Task: estimate the PBE+D3(BJ) result for WVS2Te2 (space group P3m1).
Answer: mean atomic volume 20 A^3/atom

Q: What does DFT (LDA) give for ordered InP0.5As0.5 (space group P-4m2)?
A: The mean atomic volume is 26 A^3/atom.

Task: estimate the CHGNet 0.3.0 (machine-learned potential) result for Li2NbBiSe6 (space group R-3) (at 1.5 GPa).
Answer: mean atomic volume 24 A^3/atom

Task: estimate the DFT (PBE) result for Sn3Si4Ge7 (space group Cm).
Answer: mean atomic volume 25 A^3/atom

Task: estimate the DFT (PBEsol) result for Be2Zn3S3Se2 (space group R3m) (-1.5% equibiaxial strain in (0001)).
Answer: mean atomic volume 18 A^3/atom

Q: What does PET-OMat-S (machine-learned potential) give for VMoN2 (space group P4/mmm) (P = 9 GPa)?
A: The mean atomic volume is 9 A^3/atom.

Q: What does DFT (r2SCAN) give for PbMg3S4 (space group R3m) (at 2 GPa)?
A: The mean atomic volume is 24 A^3/atom.

Task: estimate the r²SCAN+D3(BJ) result for ordered In0.5Ga0.5Se (space group P3m1).
Answer: mean atomic volume 27 A^3/atom

Task: estimate the GFN1-xTB (tight binding) result for GeSi2 (space group C2/m) (+1.5% equibiaxial strain in (001)).
Answer: mean atomic volume 23 A^3/atom

Task: estimate the BLYP result for ordered Rb0.5Li0.5Au (space group P4/mmm) (P = 2 GPa).
Answer: mean atomic volume 24 A^3/atom

Task: estimate the DFT (PBEsol) result for ordered SrZr0.5Hf0.5O3 (space group P4mm).
Answer: mean atomic volume 14 A^3/atom

Experimentally, unstrained AlPO4 (P3121) has a volume of 12.89 Å³/atom (diffraction).
Task: estimate the MACE-MPA-0 (machine-learned potential) result for AlPO4 (space group I-4) (uniaxial [110] strain of +2.4%).
Answer: mean atomic volume 17 A^3/atom

Q: What does DFT (PBE) give for MoCo2 (space group Fd-3m) (remark: doubtful)?
A: The mean atomic volume is 12 A^3/atom.

In experiments on unstrained NbAs (I41md), the volume is 17.39 Å³/atom (diffraction).
Q: What does PET-OMAD-S (machine-learned potential) give for NbAs (space group I4_1md) (+2% equibiaxial strain in (001))?
A: The mean atomic volume is 18 A^3/atom.

Q: What does PET-MAD-S 1.6 (machine-learned potential) give for ordered CGe0.5Si2.5 (space group Cm)?
A: The mean atomic volume is 15 A^3/atom.

Q: What does DFT (PBEsol) give for InAl11 (space group Amm2)?
A: The mean atomic volume is 17 A^3/atom.